Calculations on ordered KNa0.5Li0.5Te0.5Se0.5 in I212121 with LDA yield a formation enthalpy of -1.2 eV per atom. With PBEsol, we obtain for ordered Cs0.75Rb0.25AsH in P1 (at 3 GPa) (remark: without LO-TO splitting) a maximum zone-center phonon frequency (no LO-TO splitting) of 1943 cm-1. Calculations on Ca4As2HBr in R-3m with r2SCAN yield a formation enthalpy of -1.4 eV per atom. With HSE06, we obtain for La3Bi6Sb2As in C2/m a formation enthalpy of -0.6 eV per atom. With r2SCAN, we obtain for VHfCN in P-6m2 a mean nearest-neighbour distance of 2.137 Å, an a of 3.028 Å, a lattice constant c of 10.41 Å and an average nearest-neighbor distance at the 6-coordinate V site of 2.110 Å. With HSE06, we obtain for the francium rhodium fluoride Fr2RhF5 in P4/mmm a calculated VBM–CBM gap of 2.5 eV. With rMS-RPBEl, we obtain for Zn2OS in I-42d (remark: doubtful: it includes the strain energy of another functional's geometry) a formation enthalpy of -0.9 eV per atom. Calculations on TaSrP2O8 in C2/m with rVV10 yield a near-Fermi-level density of states (DOS, window half-width ≈ 0.4 eV) of 0.415 states/eV per atom. Calculations on 2H-silicon (+3% biaxial strain in the (10-10) plane) with GFN1-xTB (tight binding) yield a ΔE vs. the undeformed cell of 19.66 meV atom⁻¹ and a direction-averaged in-plane stress σip (positive for tension) of 4.454 GPa. With HSE06, we obtain for Zr3ScIn2Al2 intermetallic in I4mm a B0 of 97 GPa. Calculations on W3MoS5Se3 in P3m1 with GFN1-xTB (tight binding) (remark: doubtful: it relaxed to a cell whose proportions differ from the given one's by over 8%; without LO-TO splitting) yield a maximum zone-center phonon frequency (no LO-TO splitting) of 423 cm-1. Calculations on YInN2 in I-42d with r2SCAN yield a cell volume per atom of 17 Å3/atom. With HSE06, we obtain for NbRu4Mo intermetallic in P-6m2 a near-Fermi-level density of states (DOS, window half-width ≈ 0.2 eV) of 0.267 states/eV per atom. Calculations on strontium hexafluorozirconate in Cmme with DD-RSH-CAM yield a calculated VBM–CBM gap of 12.7 eV. Calculations on RuPt intermetallic in P4/mmm (+3.6% shear strain between [100] and [001]) with optB88-vdW yield a near-Fermi-level density of states (DOS, window half-width ≈ 0.2 eV) of 1.465 states/eV per atom, a Fermi velocity averaged over the Fermi surface of 4.476 10⁵ m/s, a ΔE vs. the undeformed cell of 11.66 meV atom⁻¹ and a shear component of the stress tensor of 6.812 GPa. Calculations on Co3GaAl2 intermetallic in P4/mmm with HSE06 yield a calculated VBM–CBM gap of 0.0 eV. Calculations on SbPSe in Immm with BEEF-vdW yield a formation enthalpy of 0.2 eV per atom. With SevenNet-l3i5 (machine-learned potential), we obtain for TlYGeI6 in P312 an elastic tensor component C44 of 4.82 GPa, an isotropic Poisson ratio (VRH) of 0.326, an isotropic aggregate VP of 1.963 km/s, a transverse elastic wave velocity in the polycrystal of 0.997 km/s and a Debye temperature (elastic) of 93.08 K. With PET-OMAD-S (machine-learned potential), we obtain for Al4CdSb4Te in R3m a cell volume per atom of 30 Å3/atom. With HSE12s, we obtain for the zirconium tin nitride Zr2SnN in R3m a cell volume per atom of 17 Å3/atom. Calculations on AlGa2NP2 in P3m1 (+1% biaxial strain in the (0001) plane) with r2SCAN yield a ΔE vs. the undeformed cell of 2.272 meV atom⁻¹ and a direction-averaged in-plane stress σip (positive for tension) of 2.105 GPa. With SG4, we obtain for Ti3SiC in Pm-3m (on the lattice of Ti3GaC) (remark: without LO-TO splitting) a maximum zone-center phonon frequency (no LO-TO splitting) of 699 cm-1. With PBEsol, we obtain for AlInB2SbP3 in Pmm2 a formation enthalpy of 0.0 eV per atom. With r2SCAN, we obtain for B2 AlIr in Pm-3m (+1.5% biaxial strain in the (110) plane) a lowest Γ-point phonon frequency excluding acoustic modes (imaginary reported as negative) of 260.3 cm-1. With PBEsol, we obtain for ordered Na0.5Li0.5AuPbTe2 in P2 a lowest Γ-point phonon frequency excluding acoustic modes (imaginary reported as negative) of 26.33 cm-1. With vdW-DF3-opt2, we obtain for Si3C in Imm2 a cell volume per atom of 15 Å3/atom. With SOGGA11, we obtain for ZrPtCuAl intermetallic in F-43m a near-Fermi-level density of states (DOS, window half-width ≈ 0.2 eV) of 0.378 states/eV per atom and a Fermi velocity averaged over the Fermi surface of 3.722 10⁵ m/s. Calculations on Hf3Co2In3 in P-62m with PBEsol yield a formation enthalpy of -0.4 eV per atom. Calculations on CdBaOS in P63mc with HSE06 yield a calculated direct gap Eg,dir of 3.049 eV. With r2SCAN, we obtain for the sodium indium bromide NaInBr4 in I-4 a cell volume per atom of 39 Å3/atom. When NaInBr4 (P212121) is measured, the volume is 32.80 Å³/atom (diffraction). With PBEsol, we obtain for ordered Sc0.5In0.25Al0.25N in R-3m a cell volume per atom of 11 Å3/atom. Calculations on NbMo2Al intermetallic in Ama2 (on the lattice of WMo2Al) with r2SCAN yield a mean nearest-neighbour distance of 2.545 Å and an average nearest-neighbor distance at the 14-coordinate Nb site of 2.881 Å.